Task: estimate the DFT (PBEsol) result for fluorite-type PtAl2 [Fm-3m] (+1.5% biaxial strain in the (110) plane) (remark: without LO-TO splitting).
Answer: ω_max(Γ) 296 cm^-1

Q: What does PET-OMAD-S (machine-learned potential) give for Cu2SiO3 [Cmc2_1] (remark: without LO-TO splitting)?
A: The ω_max(Γ) is 1008 cm^-1.

Q: What does DFT-LDA give for γ-titanium monoaluminide (remark: without LO-TO splitting)?
A: The ω_max(Γ) is 317 cm^-1.

Q: What does DFT (PBEsol) give for Heusler HfNi2Al (remark: without LO-TO splitting)?
A: The ω_max(Γ) is 287 cm^-1.

In experiments on NiS (R3m), the highest zone-centre phonon is 370 cm⁻¹ (Raman).
Q: What does DFT-LDA give for alpha-nickel sulphide (remark: without LO-TO splitting)?
A: The ω_max(Γ) is 318 cm^-1.

Q: What does DFT (PBEsol) give for Nb2RuCu [I4/mmm] (remark: without LO-TO splitting)?
A: The ω_max(Γ) is 253 cm^-1.

In the lab, Si (Fd-3m) shows a highest zone-centre phonon of 520 cm⁻¹ (Raman scattering).
Q: What does DFT (PBE) give for diamond cubic Si [Fd-3m] (remark: without LO-TO splitting)?
A: The ω_max(Γ) is 502 cm^-1.

In experiments on CsCl (Pm-3m), the highest zone-centre phonon is 101 cm⁻¹ (film, far-infrared transmission).
Task: estimate the DFT (PBE) result for rock-salt CsCl [Fm-3m] (remark: without LO-TO splitting).
Answer: ω_max(Γ) 87 cm^-1

Experimentally, unstrained ZnTe (F-43m) has a highest zone-centre phonon of 176.8 cm⁻¹ (inelastic neutron scattering at room temperature).
Task: estimate the DFT (PBEsol) result for wurtzite ZnTe [P63mc] (+2.4% uniaxial strain along [0001]) (remark: without LO-TO splitting).
Answer: ω_max(Γ) 182 cm^-1

Q: What does DFT (PBEsol) give for PbZnS2 [P-4m2] (remark: without LO-TO splitting)?
A: The ω_max(Γ) is 283 cm^-1.

Task: estimate the DFT (PBEsol) result for CsAu3Te2 [P-3m1] (remark: without LO-TO splitting).
Answer: ω_max(Γ) 202 cm^-1

Task: estimate the DFT (PBEsol) result for Ti2CuAg [P4/mmm] (remark: without LO-TO splitting).
Answer: ω_max(Γ) 233 cm^-1

In the lab, unstrained CaF2 (fluorite, Fm-3m) shows a highest zone-centre phonon of 323 cm⁻¹ (single crystal, 300 K, Raman spectroscopy).
Task: estimate the DFT (PBEsol) result for α-calcium difluoride ((111) in-plane biaxial strain of -1%) (remark: without LO-TO splitting).
Answer: ω_max(Γ) 326 cm^-1

Task: estimate the DFT (PBEsol) result for AlB2-type yttrium diboride [P6/mmm] (remark: without LO-TO splitting).
Answer: ω_max(Γ) 626 cm^-1

Q: What does DFT-LDA give for NaAs3 [R-3m] (remark: without LO-TO splitting)?
A: The ω_max(Γ) is 326 cm^-1.

Q: What does DFT (PBEsol) give for AlBAs2 [P-4m2] (remark: without LO-TO splitting)?
A: The ω_max(Γ) is 604 cm^-1.

Task: estimate the DFT (PBEsol) result for Heusler ScPd2In (remark: without LO-TO splitting).
Answer: ω_max(Γ) 214 cm^-1

Q: What does DFT (PBE) give for Ga2BP3 [P3m1] (remark: without LO-TO splitting)?
A: The ω_max(Γ) is 708 cm^-1.

Q: What does DFT (PBE) give for hexagonal tantalum diboride (at 6 GPa) (remark: without LO-TO splitting)?
A: The ω_max(Γ) is 814 cm^-1.

Task: estimate the r2SCAN meta-GGA result for B2 CoGa (keeping the CoAl lattice) (remark: without LO-TO splitting).
Answer: ω_max(Γ) 259 cm^-1

Experimentally, Li2O (Fm-3m) has a highest zone-centre phonon of 520 cm⁻¹ (antifluorite, powder, Raman spectroscopy).
Task: estimate the DFT-LDA result for α-dilithium oxide (remark: without LO-TO splitting).
Answer: ω_max(Γ) 562 cm^-1

Q: What does DFT (PBEsol) give for In3GaN4 [P-4m2] (remark: without LO-TO splitting)?
A: The ω_max(Γ) is 602 cm^-1.

Q: What does DFT (PBEsol) give for Rb2PbCl6 (rubidium hexachloroplumbate(IV)) [Fm-3m] (remark: without LO-TO splitting)?
A: The ω_max(Γ) is 271 cm^-1.

Q: What does PET-OMat-S+D3(BJ) (machine-learned potential) give for Ga4PAsSb2 [I-42m] (remark: without LO-TO splitting)?
A: The ω_max(Γ) is 324 cm^-1.

Task: estimate the PET-OMAD-S (machine-learned potential) result for LiPdGa2 [Fm-3m] (keeping the LiPdAl2 lattice) (remark: without LO-TO splitting).
Answer: ω_max(Γ) 360 cm^-1

In the lab, NaNO3 (R-3c) shows a highest zone-centre phonon of 1384 cm⁻¹ (powder, film, micro-Raman).
Q: What does DFT (PBEsol) give for soda niter (NaNO3) (at 2.5 GPa) (remark: without LO-TO splitting)?
A: The ω_max(Γ) is 1432 cm^-1.

As measured, ZrC (Fm-3m) at ambient pressure has a zone-centre TO phonon of 13 THz (zone-centre optical mode, TO and LO not distinguished).
Task: estimate the MACE-MPA-0 (machine-learned potential) result for rock-salt zirconium(IV) carbide [Fm-3m] (at 2 GPa) (remark: without LO-TO splitting).
Answer: ω_max(Γ) 366 cm^-1

As measured, unstrained ZnS (F-43m) has a highest zone-centre phonon of 277 cm⁻¹ (Raman scattering at room temperature).
Task: estimate the PET-OMat-S (machine-learned potential) result for wurtzite zinc(II) sulfide (under uniaxial strain of -1% in the [0001] direction) (remark: without LO-TO splitting).
Answer: ω_max(Γ) 330 cm^-1

Task: estimate the DFT (PBEsol) result for Pb3CdTe4 [R-3m] (remark: without LO-TO splitting).
Answer: ω_max(Γ) 119 cm^-1

Q: What does DFT (PBEsol) give for NbO (niobium(II) oxide) [Pm-3m] (at 3 GPa) (remark: without LO-TO splitting)?
A: The ω_max(Γ) is 525 cm^-1.

Q: What does PET-OMAD-S (machine-learned potential) give for B2 NiAl [Pm-3m] (at 2.5 GPa) (remark: without LO-TO splitting)?
A: The ω_max(Γ) is 307 cm^-1.

Measurements on unstrained K2PdBr4 (P4/mmm) find a highest zone-centre phonon of 254 cm⁻¹ (powder, far-infrared spectrum).
Task: estimate the DFT (PBEsol) result for K2PdBr4 (dipotassium tetrabromopalladate) [P4/mmm] (under uniaxial strain of +3% in the [001] direction) (remark: without LO-TO splitting).
Answer: ω_max(Γ) 259 cm^-1